DFT results

Task: estimate the r2SCAN result for the point defect Sb_As (next to 4 Ga) in orthorhombic In3Ga5As8 [Fmm2, #42] (1 of 16 replaced).
Answer: a-axis lattice constant 8.288 angstrom, b-axis length 8.291 angstrom, unit-cell edge length c 23.45 angstrom, average of the 4 shortest interatomic distances from the doping site 2.614 angstrom and ΔV_atom/V_atom 1.513 %

Task: estimate the PET-OMat-S (machine-learned potential) result for rhombohedral CsRb2Ag3P2 [R-3m, #166].
Answer: polycrystalline shear modulus in the Voigt-Reuss-Hill approximation 6.24 GPa, Hill-averaged Young's modulus 16.81 GPa, elastic stiffness c11 24.97 GPa, elastic stiffness c12 9.95 GPa, elastic stiffness c13 16.23 GPa and elastic stiffness c33 39.51 GPa

Q: What does HISS give for a monoclinic BaSrCrO4(010) slab [P21/m, #11] (thickness t = 8.7 Å)?
A: The net spin moment is 0.29 μB/atom.

Task: estimate the mBJ result for the point defect Se_S (next to 2 Mg and 2 Zn) in orthorhombic MgZn3S4 [Pmm2, #25] (1 of 16 replaced).
Answer: calculated maximum bandgap in the neighbourhood of the Fermi energy 3.841 eV and calculated highest occupied to lowest unoccupied eigenvalue gap 3.841 eV
When Zn0.75Mg0.25S (alloy, P63mc) is measured, the band gap is 3.95 eV (film, 300 K, optical transmission).

Task: estimate the PBEsol result for trigonal Sc2Rh3Ga [P-3m1, #164].
Answer: electronic DOS in a window of about ±0.4 eV centered on the Fermi energy 0.304 states/eV per atom

Task: estimate the r2SCAN+rVV10 result for the point defect Li_V (site 1 of 3) in monoclinic V5S8 [C2/m, #12] (1 of 10 replaced).
Answer: substitution energy E_sub 0.85 eV

Task: estimate the SCAN result for the point defect Fe_Pt in tetragonal K3PtH5 [P4/mbm, #127] (1 of 4 replaced) (remark: doubtful: it includes the strain energy of another functional's geometry).
Answer: substitution energy E_sub 2.96 eV

Q: What does HSEsol give for the (100) surface of BaCoO3 [Cmcm] (8.5 Å film)?
A: The net spin moment is 0.60 μB/atom.

Q: What does r2SCAN give for Pt3Al [I4/mcm]?
A: The V/N is 14.8 Å3/atom.

Q: What does r2SCAN+SOC give for a hexagonal TiNbGe(10-10) slab [P-62m, #189] (thickness t = 17.8 Å) (remark: doubtful: it includes the strain energy of another functional's geometry)?
A: The E_surf is 2.33 J m-2.

Task: estimate the vdW-DF3-opt1 result for the point defect Ga_Hg (site 1 of 2) in tetragonal MgHg3Se4 [I-42m, #121] (1 of 12 replaced).
Answer: substitution energy E_sub -0.47 eV

Task: estimate the optB88-vdW result for a rhombohedral Na4HgP2(11-20) slab [R-3m, #166] (thickness t = 12.4 Å).
Answer: E_vac − E_CBM 3.27 eV

Q: What does r2SCAN give for a hexagonal Mg3La3Pt2Pd(10-10) slab [P-62m, #189] (thickness t = 19.8 Å)?
A: The average nearest-neighbor distance is 2.871 angstrom, the separation of the film's two opposite outermost atomic planes is 18.73 angstrom and the closest atom–atom distance is 2.695 angstrom.

Task: estimate the r2SCAN+SOC result for a monoclinic TaAs2(010) slab [C2/m, #12] (thickness t = 10.1 Å) (remark: doubtful: it includes the strain energy of another functional's geometry).
Answer: E_surf 1.75 J m-2

Q: What does SevenNet-l3i5 (machine-learned potential) give for the neutral point defect v_Mn in orthorhombic MnPt2Cu5 [Pbam, #55] (32-atom host supercell, chemical potentials taken from the elemental phases)?
A: The E_form is 0.94 eV.

Q: What does PBEsol give for a hexagonal CaNiSi2(11-20) slab [P63/mmc, #194] (thickness t = 3.8 Å)?
A: The electronic DOS in a window of about ±0.2 eV centered on the Fermi energy is 0.799 states/eV per atom.

Task: estimate the PBEsol result for tetragonal Ba2TeH2 [I4/mmm, #139].
Answer: V/N 25.7 Å3/atom

Task: estimate the DSH result for the neutral point defect v_As in monoclinic TeAsI [P21/m, #11] (simulation box of 24 atoms) (remark: doubtful).
Answer: total magnetization of the cell 0.250 μ_B and largest atomic spin magnetic moment 0.193 μ_B

Task: estimate the HSE06 result for a slab model of the (001) surface of AgBS2 (thickness: approx. 9 Å, indexing: ordered cell).
Answer: calculated E_g 2.77 eV

Q: What does r2SCAN give for an orthorhombic V3W3Mo2(010) slab [Immm, #71] (thickness t = 4.4 Å)?
A: The average nearest-neighbor distance is 2.498 angstrom, the separation of the film's two opposite outermost atomic planes is 2.266 angstrom and the closest atom–atom distance is 2.438 angstrom.

Task: estimate the HISS+SOC result for a monoclinic PbSnS2(010) slab [C2/m, #12] (thickness t = 16.4 Å) (remark: doubtful: it includes the strain energy of another functional's geometry).
Answer: E_surf 0.03 J m-2

Q: What does r2SCAN give for a monoclinic CoPt2Ni3(010) slab [Cm, #8] (thickness t = 6.6 Å)?
A: The E_vac − E_F is 4.61 eV.

Q: What does r2SCAN give for the point defect Al_Zn (next to 4 S) in tetragonal Zn4S3Te [P-4m2, #115] (1 of 16 replaced)?
A: The calculated maximum bandgap in the neighbourhood of the Fermi energy is 1.421 eV and the calculated highest occupied to lowest unoccupied eigenvalue gap is 0.000 eV.

Task: estimate the r2SCAN result for the neutral point defect v_As in hexagonal Hf2AsP [P63/mmc, #194] (simulation box of 32 atoms).
Answer: electronic DOS in a window of about ±0.4 eV centered on the Fermi energy 0.318 states/eV per atom